Computed values

crystal; space group; functional; cell volume per atom [Å^3/atom]; observed
ScRhIrIn intermetallic; F-43m, no. 216; r2SCAN; 16.4; -
NbRuCuSn; F-43m; r2SCAN; 15.8; -
MnFe3; I4/mmm; r2SCAN; 12.6; -
Pm3DyO6; R-3; r2SCAN; 16.3; -
BaCu2GaSe4 (barium copper gallium selenide); I-42m, no. 121; r2SCAN; 24.1; -
RbEuP4O12; P21/c, no. 14; r2SCAN; 13.8; -
Ge3As2Te6; R-3m; r2SCAN+rVV10; 27.1; -
NiCuZn6 intermetallic; I4/mmm, no. 139; r2SCAN; 13.0; -
V2Te2O9; P21/c; r2SCAN; 13.4; volume = 13.28 Å³/atom (diffraction)
C7H5NO4; P-1, no. 2; r2SCAN+rVV10; 9.5; volume = 9.92 Å³/atom (20 K, diffraction)
SrMnAl4; Pmma; r2SCAN; 19.8; -
C10H24Br3HgN; P-1; r2SCAN+rVV10; 10.1; -
Hf2V3Ge4 (hafnium vanadium germanide); P21/c, no. 14; r2SCAN; 15.5; -
Y2MgIr3Ge4 (yttrium magnesium iridium germanide); P-4m2, no. 115; r2SCAN; 18.3; -
NiCrO4·H2O; C2/c, no. 15; r2SCAN+U; 10.5; -
NaH2As3O9; P-1, no. 2; r2SCAN; 11.6; volume = 11.56 Å³/atom (diffraction)